Calculated properties

crystal, symmetry, system, theory, remark, result, experiment
MnO2, -, "(100) thin film, approximately 9 Å thick", PBEsol, not the ground state, computed band gap 0.00 eV, -
HgSO4, -, 2D form, revPBE+D3(BJ), -, electron affinity 4.90 eV, -
SnGe2C3, Imm2, "(010) facet, H-terminated 5.0 Å slab", PBEsol, -, ionization potential 4.41 eV, -
NbScO4, I4_1/a, "(001) facet, d_slab = 8.0 Å", PBEsol, -, ionization potential 7.63 eV, -
B1 InN, -, -, LDA (VWN), doubtful: so small a gap may close between the k-points, computed band gap 0.03 eV, "InN (phase not stated): band gap 0.7 eV (approximate, revised value)"
NiFe, Cmmm, "(010) surface, 5.4 Å film", PBE, -, mean distance to the nearest neighbour 2.484 Å; distance between the film's outermost nuclei 3.540 Å; shortest distance between two atoms 2.471 Å, -
GeS, R3m, "(11-20) surface, 11.3 Å film", HSEsol, "doubtful: the cells may differ in a second way, such as a distortion that only some of them made, so their differences needn't come from the stated change", computed band gap 1.15 eV, "bulk GeS (Pnma): band gap 1.59 eV (single crystal, room-temperature absorption)"
ordered Si0.5Ge0.125Sn0.375, R3m, "neutral Sn-on-Si antisite defect (Sn_Si) (site 4 of 4), 32 atoms per supercell", PBEsol, -, density of states within about 0.4 eV of the Fermi level 0.071 states/eV per atom, -
NiPtFe2, Pmmm, "(110) facet, d_slab = 6.3 Å", PBEsol, -, mean distance to the nearest neighbour 2.480 Å; distance between the film's outermost nuclei 4.284 Å; shortest distance between two atoms 2.440 Å, -
Al2ScYO6, Imm2, -, r²SCAN, -, density 4.805 g/cm³; mean distance to the nearest neighbour 1.934 Å; lattice constant a 5.173 Å; lattice constant b 7.380 Å; lattice constant c 5.138 Å; mean distance from Y to its 5 nearest neighbours 2.291 Å, -
ordered Zr0.75Hf0.25Se2, Pmm2, "2D form, 2-layer slab", PET-OMat-S+D3(BJ) (machine-learned potential), -, cleavage energy 0.37 J/m², -
PtCs2Cl6, Fm-3m, "neutral Cs vacancy (V_Cs), 36-atom supercell, referenced to the pure elements", PBE, -, formation energy 5.38 eV, -
MoWNb, P3m1, "(11-20) facet, d_slab = 6.7 Å", r²SCAN, -, work function 4.68 eV, -
Al3Ga5Te2Se2S4, -, sheet, RPBE, doubtful: it includes the strain energy of another functional's geometry, energy of mixing from Al4TeSeS2 and Ga4TeSeS2 as such sheets -4.145 meV/atom, -
RuMo2TiN2, Imm2, -, PET-MAD-S 1.6 (machine-learned potential), -, formation energy -0.55 eV per atom, -
GaIn3Se3S, Cm, "2D form, 1L", r2SCAN+D4, -, computed smallest direct gap 2.232 eV, -
ordered W0.25Mo0.75, Immm, -, PBEsol, -, density of states within about 0.2 eV of the Fermi level 0.565 states/eV per atom; mean Fermi velocity 7.210 10⁵ m/s, -
FeNi2B3, C2/m, -, PBE, -, formation energy -0.29 eV per atom, -
MgSnAs2, R3m, "(11-20) surface, 8.6 Å film", PBE, -, mean distance to the nearest neighbour 2.580 Å; distance between the film's outermost nuclei 7.432 Å; shortest distance between two atoms 2.514 Å, -
Cu2SrSb2, P4/nmm, "(100) facet, d_slab = 11.3 Å", LDA, -, work function 4.16 eV, -
SnGeSi10, Cm, -, LDA, -, computed gap between filled and empty levels 0.136 eV, -
hexagonal SnNi3, -, "(0001) facet, d_slab = 8.4 Å", PBE, doubtful, density of states within about 0.2 eV of the Fermi level 0.902 states/eV per atom, -
rock-salt YN, Fm-3m, "(001) facet, d_slab = 9.8 Å", LDA, doubtful: it includes the strain energy of another functional's geometry, surface energy 1.27 J/m², -
Lu2Y2La2O9, P3m1, "Cl dopant on an O site (Cl_O) (next to 3 La and 1 Lu), 1 in every 27 substituted", PBE, -, mean distance from the doped site to its 4 nearest neighbours 2.815 Å; change in volume per atom 5.843 %, -